DFT results

| formula | symmetry | system | theory | remark | result | lab value |
|---|---|---|---|---|---|---|
| Sc2PtAl4Sn2 | I4/mmm | - | OFR2 | - | density of states N(E) averaged over approximately E$_F$ ± 0.2 eV 0.394 states/eV per atom | - |
| F$_6$GaK$_2$Li | Fm-3m | under 2.5 GPa pressure | HSE06+BSE | - | ground-state direct-exciton binding energy 2.192 eV; E$_{opt}$ (first bright exciton) 7.444 eV; index of refraction n at a wavelength of 589 nm accounting for electron-hole attraction 1.523 | - |
| Ga2Sn4BiAs | P1 | - | GGA-PBEsol | - | mean atomic volume 31.0 Å3/atom | - |
| HfOS | P2$_1$3 | +1.5% [001] uniaxial strain | PET-OMat-S (machine-learned potential) | - | E(ε) − E(0) 1.518 meV atom⁻¹; σ (uniaxial, tension positive) 2.110 GPa | - |
| Ga$_2$MoTi$_3$ | Cmmm | - | HSE | - | bulk modulus 154 GPa | - |
| CsF$_6$Rb$_2$Rh | Fm-3m | - | GGA-PBEsol | doubtful | conduction-band effective mass 1.48 m_0 | - |
| CGeSn | I-4m2 | - | HSE | doubtful: it includes the strain energy of another functional's geometry | formation energy from the elements 0.75 eV/atom | - |
| Sc2SnO | P63/mmc | - | r²SCAN | - | formation energy from the elements -1.85 eV/atom | - |
| LiTiRhPb | F-43m | - | GGA-PBEsol | - | isotropic Poisson ratio (VRH) 0.336; isotropic aggregate V$_P$ 4.478 km s⁻¹; v$_t$ (polycrystal) 2.228 km s⁻¹; Debye temperature Θ$_D$ from the average sound velocity 296.6 K | - |
| Ruddlesden–Popper Sr3V2O7 | I4/mmm | at 1.5 GPa | r²SCAN | - | lattice constant a 3.838 Å; lattice constant c 20.09 Å; calculated density 5.351 g/cc; mean nearest-neighbour distance 2.083 Å; minimum first-shell coordination distance d$_{min}$ of Sr 2.485 Å; first-shell Sr bond distance (max.) 2.719 Å | Sr3V2O7 (I4/mmm) at ambient pressure: a = 3.839, c = 20.262 Å (single crystal, single-crystal diffraction) |
| Co$_5$Ge$_3$ | Cmmm | - | r²SCAN | - | density of states N(E) averaged over approximately E$_F$ ± 0.2 eV 0.521 states/eV per atom; DOS spin polarization near E$_F$ 2.54 %; largest local magnetic moment (spin contribution) 1.078 μ_B | - |
| Z-phase CrNNb | - | - | AM05 | - | mean atomic volume 10.8 Å3/atom | volume 11.36 Å³/atom (diffraction) |
| LuPtSi | I4$_1$md | - | GGA-PBEsol | - | formation energy from the elements -1.12 eV/atom | - |
| C$_2$H$_8$ClNOPb | P-1 | - | r2SCAN+D3(BJ) | - | conduction-band effective mass 2.95 m_0 | - |
| AsRhZr | P4/nmm | - | DFT-LDA | - | density of states N(E) averaged over approximately E$_F$ ± 0.2 eV 0.784 states/eV per atom | - |
| Mg2Cd3Se3Te2 | R3m | - | TM | doubtful: it includes the strain energy of another functional's geometry | formation energy from the elements -0.68 eV/atom | - |
| Al$_6$SSe$_5$ | P3m1 | under 2 GPa pressure | DFT-LDA | - | calculated band gap 0.93 eV | - |
| Ti2V6SiGe3 | C2 | - | GGA-PBEsol | - | mean bond length between the Ti site and its 15 nearest neighbours 2.891 Å | - |
| Cr$_7$S$_8$ | C2/m | lattice parameters set to Cr$_7$Se$_8$ values | HSE | - | calculated band gap 0.00 eV | - |
| Co$_3$Ti$_3$V$_2$ | Immm | - | GGA-PBEsol | - | density of states N(E) averaged over approximately E$_F$ ± 0.2 eV 0.974 states/eV per atom; DOS spin polarization near E$_F$ 11.63 %; largest local magnetic moment (spin contribution) 0.707 μ_B | - |
| rock salt ClLi | - | - | GGA-PBEsol | without LO-TO splitting | top zone-centre optical mode 209 cm^-1 | ClLi (Fm-3m): highest zone-centre phonon 201 cm⁻¹ (film, far-infrared transmission) |
| CoGe$_2$Sc$_3$Sn$_3$ | P-62m | - | PET-OMat-S (machine-learned potential) | without LO-TO splitting | top zone-centre optical mode 222 cm^-1 | - |
| MgAgAlSe3 | Cm | - | MS0 | - | conduction-band effective mass 0.19 m_0 | - |
| CuLaNiSi$_2$ | P4/nmm | biaxial ε$_∥$ = +1%, (001) plane | SevenNet-0 (machine-learned potential) | - | E(ε) − E(0) 1.283 meV atom⁻¹; average in-plane stress (σ$_{xx}$ + σ$_{yy}$)/2 (tensile > 0) 1.226 GPa | - |
| AgCoLa$_2$ | R-3m | - | r²SCAN | - | density of states N(E) averaged over approximately E$_F$ ± 0.2 eV 0.467 states/eV per atom; energy relative to the P21/m phase 92.44 meV atom⁻¹ | - |
| Al$_4$HgSb$_4$Te | R3m | - | HSE | - | calculated band gap 1.64 eV | - |
| MgPb$_3$S$_4$ | P4/mmm | biaxial ε$_∥$ = +1%, (001) plane | HSE | - | mean atomic volume 25.2 Å3/atom | - |
| PdY | Cmcm | - | BEEF-vdW | - | mean atomic volume 22.9 Å3/atom | - |
| Sc2Co3Al | P63/mmc | on the lattice of Sc2Co3In | PBEsol+DMFT | - | maximum dynamically screened moment of a d shell in the paramagnetic state 0.589 μ_B; max. instantaneous d moment 1.542 μ_B; quasiparticle mass enhancement factor m*/m$_b$ 1.804 | - |
| Al$_5$FeTi$_4$ | P4/mmm | - | PBEsol+DMFT | - | calculated band gap 0.00 eV | - |
| Ca$_3$Cu$_4$Sr | P3m1 | - | MS-PBEl | - | mean atomic volume 28.3 Å3/atom | - |
| AgAl$_5$IrY | C2/m | -2% [010] uniaxial strain | r2SCAN+D3(BJ) | - | mean atomic volume 17.7 Å3/atom | - |